Computed values

Task: estimate the DFT-PBEsol result for ordered Ge0.375Si0.625 (Cmm2, No. 35) (under uniaxial strain of -0.8% in the [010] direction).
Answer: average volume per atom 21.0 Å3/atom

Q: What does DFT-PBEsol give for CdInAlO4 (R3m) (-1.5% uniaxial strain along [0001])?
A: The mean transverse normal strain is 0.591 %.

Task: estimate the TASK result for cubic antiperovskite ClNa3O ((111) in-plane biaxial strain of +2%, no out-of-plane cell relaxation).
Answer: hole effective mass (harmonic mean over directions) 3.676 m_e

Task: estimate the DFT (LDA) result for AlO3Sc (P63/mmc, No. 194).
Answer: computed Eg 4.03 eV

Q: What does PBE+U give for Cs4CuMnF8 (I4/mcm)?
A: The average volume per atom is 20.7 Å3/atom.

Q: What does DFT-PBEsol give for TaNb2WC4 (Pmm2) (+1.5% biaxial strain in the (001) plane)?
A: The longest C bond length in the first coordination shell is 2.276 angstrom and the strain along the (001) plane normal is -0.883 %.

Task: estimate the DFT-PBE result for NV (P63mc, No. 186) (8 GPa).
Answer: frequency of the lowest Γ-point optical mode (negative values denote imaginary frequencies) 103.0 cm-1

Task: estimate the DFT-PBEsol result for 4H-Ge (P63/mmc, No. 194) (under biaxial strain of -2% in the (0001) plane) (remark: without LO-TO splitting).
Answer: maximum zone-center phonon frequency (no LO-TO splitting) 300 cm-1
When unstrained Ge (diamond, Fd-3m) is measured, the highest zone-centre phonon is 300.7 cm⁻¹ (single crystal, 298 K, Raman scattering).

Task: estimate the PET-OMat-S+D3(BJ) (machine-learned potential) result for Sc2Se3 (R-3m).
Answer: frequency of the lowest Γ-point optical mode (negative values denote imaginary frequencies) 66.23 cm-1

Task: estimate the DFT-PBEsol result for BaCu3H2O10V2 (C2/m, No. 12).
Answer: average volume per atom 11.5 Å3/atom
Experimentally, it has a volume of 11.64 Å³/atom (diffraction).

Task: estimate the SevenNet-0 (machine-learned potential) result for InCu3O2 (Cmme).
Answer: ΔHf -0.48 eV/atom

Task: estimate the PET-OMat-S (machine-learned potential) result for Ni2Si4TiW (P2/m, No. 10).
Answer: frequency of the lowest Γ-point optical mode (negative values denote imaginary frequencies) 85.28 cm-1

Task: estimate the DFT-PBE result for Pb2SnTiO6 (R3m) (+2% biaxial strain in the (0001) plane, other dimensions held).
Answer: computed lowest direct band-gap energy E_dir 2.380 eV

Q: What does DFT (LDA) give for PtSe4Ta (C2/m, No. 12) (2 GPa)?
A: The average volume per atom is 20.6 Å3/atom.

Task: estimate the DFT (LDA) result for GeN4Pb2Zr (Cm, No. 8) (under biaxial strain of -3% in the (100) plane).
Answer: hole effective mass (harmonic mean over directions) 0.596 m_e, strain energy 14.98 meV per atom and direction-averaged in-plane stress σip (positive for tension) -5.190 GPa

Q: What does HSE06@PBE give for Ta2O5 (Cmmm) (-1.5% uniaxial strain along [100])?
A: The computed lowest direct band-gap energy E_dir is 4.580 eV.
As measured, unstrained Ta2O5 (Amm2) has a band gap of 4.0 eV (powder, diffuse reflectance).

Q: What does DFT (LDA) give for B4N3P (P-6m2, No. 187)?
A: The effective mass of electrons is 0.08 m_e.

Task: estimate the WC result for ordered Si0.5Ge0.5 (I-4m2, No. 119).
Answer: average volume per atom 21.4 Å3/atom

Task: estimate the DFT-PBEsol result for AlGaP2Pt10 (Pmmm, No. 47) (+3% [100] uniaxial strain, lateral dimensions fixed).
Answer: DOS within ~0.4 eV of EF 0.218 states/eV per atom, strain energy 12.70 meV per atom and axial stress under uniaxial loading (tensile positive) 8.834 GPa

Task: estimate the DFT (LDA) result for ordered Cu3Al0.5Ga0.5 (Pmm2, No. 25) (15 GPa).
Answer: computed Eg 0.00 eV

Task: estimate the MACE-MPA-0 (machine-learned potential) result for Cd2Pb3Se5 (C2/m, No. 12) (under biaxial strain of +1% in the (001) plane).
Answer: average volume per atom 28.0 Å3/atom

Task: estimate the DFT-PBE result for CuInO2 (Pna21, No. 33) (8 GPa).
Answer: average volume per atom 12.8 Å3/atom
In experiments on CuInO2 (R-3m) at ambient pressure, the volume is 13.60 Å³/atom (diffraction).

Q: What does DFT (LDA) give for BaCa2Sb2 (P-3m1, No. 164) (lattice parameters set to BaCa2Bi2 values)?
A: The bulk modulus B is 29 GPa.

Task: estimate the HSEsol result for EuN2Sn (P3m1, No. 156).
Answer: computed Eg 0.00 eV

Q: What does DFT-PBE give for Pb2Se3Te3Zr2 (Amm2, No. 38)?
A: The ΔHf is -0.78 eV/atom.

Task: estimate the SCAN result for CsO2V (P4/mmm, No. 123) (remark: not the ground state).
Answer: net spin moment 0.71 Bohr magnetons per atom

Task: estimate the DFT (LDA) result for dolomite-type B2BaO6Ti (R-3, No. 148).
Answer: mean clamped-ion dielectric constant 4.198, mean long-wavelength refractive index 2.049 and refractive index difference ne − no -0.259

Task: estimate the DFT-PBEsol result for AsNbSi (P4/nmm, No. 129).
Answer: ΔHf -0.69 eV/atom

Task: estimate the DFT-PBE result for HgSr (Pm-3m, No. 221).
Answer: mass density 7.370 g cm⁻³, mean nearest-neighbour distance 3.481 angstrom, lattice parameter a 4.019 angstrom and ⟨dNN⟩ (Sr site, 8-fold coordination) 3.481 angstrom
Experiment gives it a = 3.955 Å (B2).

Task: estimate the DFT-PBE result for HfTa2Nb4N7 (Cm) (+0.5% biaxial strain in the (001) plane).
Answer: DOS within ~0.4 eV of EF 0.371 states/eV per atom, strain energy 0.785 meV per atom and direction-averaged in-plane stress σip (positive for tension) 2.480 GPa

Q: What does PBEsol+U give for ordered Sn0.5Si0.5O2 (Cmmm, No. 65)?
A: The hole effective mass (harmonic mean over directions) is 1.401 m_e.

Task: estimate the hybrid DFT (HSE06) result for S6SnTi2 (P-3m1, No. 164).
Answer: computed lowest direct band-gap energy E_dir 1.192 eV